Simulation summary

We ran DFT-r2SCAN on Mg8RuZn2 (C2/m) and found that its volume per atom is 19.1 Å^3/atom.
We ran DFT-r2SCAN on tetragonal CdSrPF (P4/nmm) and found that its volume per atom is 20.2 Å^3/atom.
We ran DFT-r2SCAN on tetragonal GaCa$_{3}$ (P4$_{2}$/n) and found that its volume per atom is 32.9 Å^3/atom.
We ran r2SCAN+rVV10 on monoclinic Ba$_{3}$P$_{2}$S$_{8}$ (P2$_{1}$/c) and found that its volume per atom is 25.6 Å^3/atom.
When Cd2NiTeO6 (P21/c) is calculated with r2SCAN+U, the volume per atom is 11.4 Å^3/atom.
We ran r2SCAN+rVV10 on trigonal Nb$_{2}$CTeS (P3m1) and found that its volume per atom is 17.7 Å^3/atom.
When α-PbF2 (Pnma) is calculated with DFT-r2SCAN, the volume per atom is 16.0 Å^3/atom. In experiments on it, the volume is 15.91 Å³/atom (diffraction).
We ran DFT-r2SCAN on monoclinic Pt$_{2}$SrSb$_{2}$ (P2$_{1}$/m) and found that its volume per atom is 23.4 Å^3/atom.
When trigonal ZrPdF$_{6}$ (P$\bar{3}$1c) is calculated with DFT-r2SCAN, the volume per atom is 14.5 Å^3/atom.
When tetragonal Pd$_{2}$BaGe$_{2}$ (I4/mmm) is calculated with DFT-r2SCAN, the volume per atom is 22.3 Å^3/atom.
When Pd3AuSn2 (Pmc21) is calculated with DFT-r2SCAN, the volume per atom is 17.4 Å^3/atom.
When tetragonal CrMo$_{4}$Nb (P4/mmm) is calculated with DFT-r2SCAN, the volume per atom is 15.4 Å^3/atom.
When tetragonal SnCu$_{4}$BaP$_{2}$ (P4/mmm) is calculated with DFT-r2SCAN, the volume per atom is 19.0 Å^3/atom.
When trigonal VMnAsO$_{6}$ (P$\bar{3}$1c) is calculated with r2SCAN+U, the volume per atom is 10.5 Å^3/atom.
When tetragonal ZnIr$_{5}$Y$_{2}$B$_{2}$ (P4/mbm) is calculated with DFT-r2SCAN, the volume per atom is 14.3 Å^3/atom.
We ran r2SCAN+rVV10 on monoclinic ZrAgRbSe$_{3}$ (P2$_{1}$/m) and found that its volume per atom is 26.8 Å^3/atom.
When tetragonal Pd$_{3}$Rh (I4/mmm) is calculated with DFT-r2SCAN, the volume per atom is 14.8 Å^3/atom.
When monoclinic AlSc$_{6}$As$_{2}$Se$_{3}$ (C2/m) is calculated with DFT-r2SCAN, the volume per atom is 20.9 Å^3/atom.
We ran r2SCAN+rVV10 on rhombohedral HfSrSb$_{2}$ (R$\bar{3}$m) and found that its volume per atom is 29.6 Å^3/atom.
We ran DFT-r2SCAN on hexagonal Sr$_{5}$O$_{13}$P$_{3}$ (P6$_{3}$/m) and found that its volume per atom is 14.4 Å^3/atom.
When orthorhombic Ga$_{2}$BaTe$_{2}$Se$_{2}$ (Cccm) is calculated with r2SCAN+rVV10, the volume per atom is 32.1 Å^3/atom.
We ran DFT-r2SCAN on TiZn7 (Fm-3m) and found that its volume per atom is 14.6 Å^3/atom.
When orthorhombic TiSrH$_{5}$ (Pnma) is calculated with DFT-r2SCAN, the volume per atom is 10.7 Å^3/atom.
We ran r2SCAN+rVV10 on NaTl4I5 (Immm) and found that its volume per atom is 40.2 Å^3/atom.
When Rb2Tl3OsO6 (C2/m) is calculated with DFT-r2SCAN, the volume per atom is 18.7 Å^3/atom.
When tetragonal Bi$_{5}$La$_{8}$Sb (I$\bar{4}$) is calculated with r2SCAN+rVV10, the volume per atom is 33.9 Å^3/atom.
When orthorhombic FrOH·H$_{2}$O (Cmc2$_{1}$) is calculated with DFT-r2SCAN, the volume per atom is 13.9 Å^3/atom.
We ran DFT-r2SCAN on orthorhombic GaInPb$_{2}$S$_{5}$ (Cmc2$_{1}$) and found that its volume per atom is 23.6 Å^3/atom.
When monoclinic NpLi$_{2}$K$_{2}$O$_{4}$ (C2/m) is calculated with DFT-r2SCAN, the volume per atom is 14.3 Å^3/atom.
When monoclinic MoRa$_{2}$O$_{3}$F$_{4}$ (Cc) is calculated with DFT-r2SCAN, the volume per atom is 16.7 Å^3/atom.
We ran DFT-r2SCAN on rhombohedral Au$_{3}$Na$_{2}$RbP$_{2}$ (R$\bar{3}$m) and found that its volume per atom is 23.9 Å^3/atom.
When tetragonal RhBa$_{2}$N (P4/mmm) is calculated with r2SCAN+rVV10, the volume per atom is 30.3 Å^3/atom.